Simulation summary

Crystal  Symmetry  System  expt.  Theory  Cell volume per atom [Å^3/atom]
Al₂As₃B  Imm2, no. 44  +0.5% biaxial strain in the (100) plane  -  TM  19.5
GePtSi  F-43m, no. 216  -  -  SCAN  16.5
columbium  -  -  volume = 18.07 Å³/atom (diffraction)  LDA  17.4
Na2YBiTeSe3  Pm  -  -  PBEsol  27.2
MoS₃TaTe  P3m1, no. 156  -2% biaxial strain in the (0001) plane  -  r2SCAN+D3(BJ)  19.7
Al₂As₄In₃N  R3m, no. 160  -  -  PET-OMAD-S (machine-learned potential)  23.2
ZnInAlS4  I-4  +1.5% biaxial strain in the (100) plane  -  HSE06  23.3
CsYS2O8  P-3m1  -  -  r²SCAN  18.5
A15 PtV₃  -  +0.75% uniaxial strain along [110]  unstrained PtV3 (Pm-3n): volume = 13.95 Å³/atom (diffraction)  r²SCAN  13.7
Co₆Ga₂V₃Zn  Immm, no. 71  -  -  PBEsol  11.4
ordered CuScSe₀.₅S₀.₅Te  C2, no. 5  -  -  r²SCAN  22.1
C₃Pb₂Si  P3m1, no. 156  -  -  MS-PBEl  16.2
B2 nickel monoaluminide  Pm-3m, no. 221  +2% uniaxial strain along [110]  unstrained NiAl (Pm-3m): volume = 11.96 Å³/atom (diffraction)  PBEsol  11.8
polar orthorhombic hafnium(IV) oxide  Pca2₁, no. 29  -  HfO2 (P21/c): volume = 11.53 Å³/atom (diffraction)  SevenNet-l3i5 (machine-learned potential)  11.3
NbPd₂  Immm, no. 71  at 6 GPa  -  LDA  14.6
Ag₄HfMg  Cmmm, no. 65  -  -  r2SCAN+SOC  17.9